Computed values

DFT (LDA) run on Ge3Si (space group P-6m2), +2% strain applied along the [0001] axis (remark: without LO-TO splitting) finished: ω_max(Γ) = 448 cm^-1
GFN1-xTB (tight binding) run on In5Ga3N8 (space group P-4), -0.5% biaxial strain in the (001) plane finished: cell volume per atom = 15.3 Å3/atom
PBE0 run on Pb2SnTiO6 (space group P4mm) finished: theoretical bandgap = 3.72 eV
DFT-PBEsol run on Hf2GeTiO8 (space group Pm), same cell size and shape as Hf2ZrTiO8 finished: theoretical direct band gap = 3.070 eV
PBE+U run on SrV2Si2O8 (space group P-3) finished: cell volume per atom = 15.3 Å3/atom
GW (G₀W₀@PBE) run on rock-salt PbSe (space group Fm-3m) finished: theoretical direct band gap = 0.781 eV [measured: smallest direct gap = 0.29 eV (rocksalt, 300 K, direct)]
DFT-PBEsol run on YIn7N8 (space group P4/mmm) finished: D_calc = 8.134 g/cm^3, average nearest-neighbor distance = 2.301 Å, a-axis lattice constant = 3.323 Å, c = 18.58 Å, average of the 6 shortest interatomic distances from the In site = 2.337 Å
revPBE run on VWCN (space group Pmn21) finished: N(E) within ~0.2 eV of EF = 0.136 states/eV per atom
EAM (force field) run on TiCu (space group P4/nmm), -4.5% biaxial strain in the (001) plane, other dimensions held finished: lowest zone-center optical phonon frequency (negative if imaginary) = 189.9 cm^-1
DFT-PBE run on LaAlO3 (space group P3m1) finished: formation energy per atom = -2.73 eV atom⁻¹ [measured: LaAlO3 (perovskite, R-3c): formation enthalpy = -1801.6 kJ/mol (298 K)]
PET-MAD-S 1.6 (machine-learned potential) run on hexagonal ZnS finished: cell volume per atom = 19.6 Å3/atom [measured: volume = 19.81 Å³/atom (diffraction)]
RPBE run on NaYO2 (space group I41/amd) finished: theoretical bandgap = 4.28 eV
optB88-vdW run on InGa3B2Sb6 (space group P3m1) finished: cell volume per atom = 27.5 Å3/atom
DFT-PBE run on SiC (space group R-3m) finished: lowest zone-center optical phonon frequency (negative if imaginary) = 199.3 cm^-1
MACE-MPA-0 (machine-learned potential) run on CoCuNi (space group P3m1) finished: lowest zone-center optical phonon frequency (negative if imaginary) = 105.2 cm^-1
rev-vdW-DF2 run on Mo4SeTe7 (space group Pm), (001) plane strained biaxially by -0.8% (remark: doubtful) finished: average electron effective mass = 0.49 m_e